Simulation summary

Task: estimate the r²SCAN result for a free-standing 2D crystal of AlCr3O4Cl4 (Amm2, #38) (2 monolayers) (remark: doubtful).
Answer: electron affinity χ 4.74 eV

Task: estimate the GGA-PBE result for Ru2PSb (Pmn21).
Answer: mean atomic volume 15.9 Å^3/atom

Task: estimate the LAK result for Co3Ni2Cu (P-3m1).
Answer: electronic DOS in a window of about ±0.4 eV centered on the Fermi energy 0.819 states/eV per atom, spin polarisation of the electronic states near the Fermi level -69.05 % and maximum local spin moment 2.002 μ_B

Task: estimate the HSEsol result for a (10-10) slab of wurtzite ZnO (P63mc, #186) (11.2 Å thin film).
Answer: calculated Eg 2.42 eV
In experiments on bulk ZnO (P63mc), the band gap is 3.4 eV.

Task: estimate the r2SCAN+rVV10 result for a neutral La vacancy (site 7 of 7) in La7RuPdTe2 (Cm) (33-atom cell, from the pure elements) (remark: doubtful: it includes the strain energy of another functional's geometry).
Answer: formation energy 1.81 eV

Q: What does MS2 give for a neutral Ta-on-W antisite in Ta3WN4 (P-6m2) (32-atom cell)?
A: The electronic DOS in a window of about ±0.4 eV centered on the Fermi energy is 0.217 states/eV per atom.

Task: estimate the optB88-vdW result for In_Si (site 5 of 5) in PbGeSi14 (P-42m, #111) (1 out of 28) (remark: doubtful).
Answer: M_tot per cell 0.035 μ_B and maximum local spin moment 0.005 μ_B

Task: estimate the GGA-PBE result for rutile TiO2 (P42/mnm, #136) (remark: doubtful: it includes the strain energy of another functional's geometry).
Answer: formation energy -2.99 eV/atom
Experiment gives it a formation enthalpy of -912.7 kJ/mol (rutile, 298 K).

Task: estimate the HSE result for the (11-20) surface of InGa2PAs2 (P3m1) (4.0 Å film).
Answer: electron affinity χ 3.34 eV

Q: What does GGA-PBEsol give for ZnMn3N (Pm-3m, #221)?
A: The mean atomic volume is 10.4 Å^3/atom.

Q: What does GGA-PBEsol give for a (100) slab of ordered PtGe0.5Si0.5 (Pmma, #51) (7.3 Å thin film)?
A: The electronic DOS in a window of about ±0.2 eV centered on the Fermi energy is 0.269 states/eV per atom.

Task: estimate the GGA-PBEsol result for a (0001)-oriented slab of In3Ag2 (about 12 Å thick, with aluminum in place of the outermost indium) (remark: doubtful).
Answer: electronic DOS in a window of about ±0.2 eV centered on the Fermi energy 0.432 states/eV per atom

Task: estimate the r2SCAN+rVV10 result for P_O (site 2 of 2) in trirutile Fe2TeO6 (8.33% P doping).
Answer: electronic DOS in a window of about ±0.4 eV centered on the Fermi energy 0.195 states/eV per atom, spin polarisation of the electronic states near the Fermi level -74.71 %, M_tot per cell 11.18 μ_B and maximum local spin moment 4.071 μ_B

Q: What does GGA-PBEsol give for B_Si (site 4 of 5) in SnSi5Ge6 (Pm, #6) (1 out of 10) (remark: doubtful: it includes the strain energy of another functional's geometry)?
A: The substitution energy E_sub is 0.90 eV.

Task: estimate the GGA-PBE result for BiLi5 (R32, #155).
Answer: electronic DOS in a window of about ±0.2 eV centered on the Fermi energy 0.397 states/eV per atom, elastic tensor component C11 16.85 GPa, elastic tensor component C12 34.42 GPa, elastic tensor component C13 9.43 GPa, elastic tensor component C33 44.03 GPa and elastic tensor component C44 10.62 GPa

Task: estimate the GFN1-xTB (tight binding) result for Vac_Se (q = 0) in MoSSe (P-6m2, #187) (24 atoms/cell) (remark: doubtful: it relaxed to a cell whose proportions differ from the given one's by over 8%).
Answer: calculated E_LUMO − E_HOMO 0.024 eV